Simulation summary

According to r²SCAN, In7PAs4Sb2 [R3m, #160] has a mean atomic volume of 30 A^3/atom.

According to GGA-PBEsol, Ta2S5 [C2/c, #15] has a mean atomic volume of 20 A^3/atom.

At the r²SCAN+D3(BJ) level, CaSrP4O8 [Cm, #8] shows a mean atomic volume of 15 A^3/atom.

According to r²SCAN, Ga8P7Sb [I-42m, #121] has a mean atomic volume of 21 A^3/atom.

According to r²SCAN+D4, CsRb3P2Cl10 [Pmm2] has a mean atomic volume of 31 A^3/atom.

According to GGA-PBEsol, Mg2SiS4 [P-3m1] (+2% uniaxial strain along [11-20]) has a mean atomic volume of 20 A^3/atom.

At the r²SCAN+rVV10 level, Ge2SSe [Pmn21] shows a mean atomic volume of 22 A^3/atom.

At the SOGGA level, AuLa3N3 [P4/mmm, #123] shows a mean atomic volume of 18 A^3/atom.

At the GGA-PBEsol level, HfCu2SSe2 [C2/m, #12] shows a mean atomic volume of 19 A^3/atom.

At the HSE level, WAlO4 [Cmmm] (-0.75% biaxial strain in the (001) plane) shows a mean atomic volume of 10 A^3/atom. In the lab, unstrained WAlO4 (C2/m) shows a volume of 9.78 Å³/atom (diffraction).

According to r²SCAN, FeMoV6 [P4/mmm, #123] ((001) plane strained biaxially by +0.8%) has a mean atomic volume of 13 A^3/atom.

According to GGA-PBEsol, Li3Ni12Co [P4/mmm, #123] has a mean atomic volume of 10 A^3/atom.

At the N12 level, NiAs-type titanium(II) telluride [P63/mmc, #194] shows a mean atomic volume of 20 A^3/atom. When it is measured, the volume is 20.34 Å³/atom (diffraction).

At the HSE06+D3 level, BiSe2 (bismuth diselenide) [C2/m, #12] (uniaxial strain ε = -3.6% along [010]) shows a mean atomic volume of 27 A^3/atom.

At the PET-OMat-S (machine-learned potential) level, SnTeSe [Pmn21, #31] (remark: doubtful: it relaxed to a cell whose proportions differ from the given one's by over 8%) shows a mean atomic volume of 33 A^3/atom.

According to SevenNet-0 (machine-learned potential), β-gallia has a mean atomic volume of 11 A^3/atom. Measurements on Ga2O3 (C2/m) find a volume of 10.44 Å³/atom (273 K, diffraction).

According to r²SCAN, Ni2PtPd5Co4 [P1, #1] (P1 site ordering, fraction of unlike pairs = 25%) has a mean atomic volume of 13 A^3/atom.

According to GGA-PBEsol, YMg3Te4 [Cmmm, #65] has a mean atomic volume of 27 A^3/atom.

According to HSE, NbZr8 [I4/mmm, #139] has a mean atomic volume of 22 A^3/atom.

At the GGA-PBEsol level, SnCd2Sr3Ge [Imm2, #44] shows a mean atomic volume of 31 A^3/atom.

According to GGA-PBEsol, Be3Zn4S6Se [R3m, #160] has a mean atomic volume of 17 A^3/atom.

At the rMS-RPBEl level, CoIr2Nb [Ama2, #40] shows a mean atomic volume of 14 A^3/atom.

At the MACE-MPA-0 (machine-learned potential) level, AgEuTeF [P4/nmm, #129] (uniaxial strain ε = +3% along [110]) shows a mean atomic volume of 23 A^3/atom.

At the TPSS level, Y4PSe2O [P2/m, #10] shows a mean atomic volume of 21 A^3/atom.

At the GGA-PBEsol level, AlInZrTa [P4mm, #99] shows a mean atomic volume of 19 A^3/atom.

At the PET-OMat-S (machine-learned potential) level, NiCoHf2Si2Ge2 [P1, #1] (P1 site ordering, fraction of unlike pairs = 38%) shows a mean atomic volume of 15 A^3/atom.

According to r²SCAN, Ag2Cs3I [P4/mmm, #123] has a mean atomic volume of 46 A^3/atom.

At the rSCAN level, Ag3PSe4 [P-43m, #215] shows a mean atomic volume of 25 A^3/atom.

At the PET-OMAD-S (machine-learned potential) level, NaCu2LaSb2 [P-3m1] shows a mean atomic volume of 23 A^3/atom.

At the HSE level, Pt4UB [P6/mmm, #191] ((11-20) plane strained biaxially by +0.5%) shows a mean atomic volume of 16 A^3/atom.

According to r²SCAN+D3(BJ), Mo4TaSe10 [P1, #1] (external pressure of 3 GPa) has a mean atomic volume of 19 A^3/atom.

According to rev-vdW-DF2, NbBiSn2O6 [R3, #146] has a mean atomic volume of 18 A^3/atom.